Simulation summary

Crystal & Symmetry & Case & Functional & Remark & Result & expt. \\
\hline
cubic ordered Ta$_{0.25}$Nb$_{0.75}$B & Pm-3m & -0.8% uniaxial strain parallel to [110] & PET-MAD-S 1.6 (machine-learned potential) & - & volume 12.3 Å³ per atom & - \\
orthorhombic ordered Ga$_{0.25}$Sc$_{0.75}$N & Imm2 & - & HSE12s & - & computed bandgap 2.50 eV & - \\
rhombohedral LiRuSe$_{3}$ & R-3 & - & SevenNet-l3i5 (machine-learned potential) & - & B$_{0}$ 56 GPa & - \\
tetragonal NbAg$_{3}$Zn$_{2}$ & P4/mmm & using the NbPd$_{3}$Zn$_{2}$ cell parameters & BEEF-vdW & - & electronic DOS in a window of about ±0.2 eV centered on the Fermi energy 0.514 states/eV per atom & - \\
trigonal ordered Sr$_{0.25}$Ca$_{0.75}$Cu & P3m1 & - & PET-OMAD-S (machine-learned potential) & - & B$_{0}$ 29 GPa & - \\
monoclinic distrontium divanadate & C2/m & - & DFT (r2SCAN) & doubtful & CBM effective mass 2.36 mₑ & - \\
orthorhombic In$_{5}$Sb$_{3}$S$_{3}$ & Pmm2 & - & WC & - & computed bandgap 0.00 eV & - \\
orthorhombic In$_{2}$AlSb$_{3}$ & Cmmm & - & DFT (r2SCAN) & - & volume 26.8 Å³ per atom & - \\
tetragonal Cr$_{2}$FePt$_{9}$ & P4/mmm & - & PET-OMat-S (machine-learned potential) & - & heat of formation -0.24 eV/atom & - \\
fcc iridium & Fm-3m & - & MACE-MPA-0 (machine-learned potential) & - & B$_{0}$ 447 GPa & bulk modulus 355 GPa \\
monoclinic Cu$_{4}$NiSi$_{2}$S$_{7}$ & C2 & - & DFT-PBEsol & - & computed bandgap 0.00 eV & - \\
Mo$_{2}$S$_{2}$SeTe & - & two-dimensional structure & DFT-PBEsol & doubtful & EA 4.30 eV & - \\
wurtzite CdS & P63mc & - & PBEsol+D3(BJ) & - & computed bandgap 0.97 eV & band gap 2.41 eV (wurtzite, direct) \\
rhombohedral CdIn$_{2}$SiO$_{6}$ & R3 & +1.5% uniaxial strain parallel to [0001] & DFT (r2SCAN) & - & CBM effective mass 0.22 mₑ & - \\
ZrHfCu & P4/nmm & - & MS-PBEl & doubtful: it includes the strain energy of another functional's geometry & heat of formation -0.17 eV/atom & - \\
β-USi2 & P6/mmm & +3% biaxial strain in the (10-10) plane, other dimensions held & DFT-PBEsol & - & net spin moment 0.59 Bohr magnetons per atom & - \\
orthorhombic CsRbHg$_{4}$As$_{2}$ & Pmm2 & - & MACE-MPA-0 (machine-learned potential) & without LO-TO splitting & highest phonon wavenumber at q = 0 (without LO–TO splitting) 143 cm-1 & - \\
orthorhombic AZTS & Ama2 & - & hybrid DFT (HSE06) & doubtful: it includes the strain energy of another functional's geometry & energy relative to the I-42m ordering 11.44 meV atom⁻¹ & - \\
orthorhombic MnFe$_{2}$Al$_{3}$ & Cmmm & under 2 GPa & MACE-MPA-0 (machine-learned potential) & - & volume 12.0 Å³ per atom & - \\
rhombohedral Mg$_{2}$MoInO$_{6}$ & R3 & (0001)-plane biaxial strain: -1% & MS1 & - & maximum site-projected spin moment 0.855 μ_B; total energy per atom referenced to zero strain 2.593 meV atom⁻¹; mean in-plane stress (negative in compression) -3.354 GPa & - \\
VTe & Cmcm & - & hybrid DFT (HSE06) & - & net spin moment 0.00 Bohr magnetons per atom & - \\
monoclinic Li$_{2}$MnBr$_{5}$ & Cm & - & DFT (r2SCAN) & - & computed bandgap 0.95 eV & - \\
PdIn5 & P4/mmm & +0.75% uniaxial strain along [110] & r2SCAN+rVV10 & - & volume 24.7 Å³ per atom & - \\
monoclinic Be$_{2}$Sn$_{2}$P$_{3}$Sb & C2 & - & GW (G0W0@HSE06) & - & computed bandgap 1.18 eV & - \\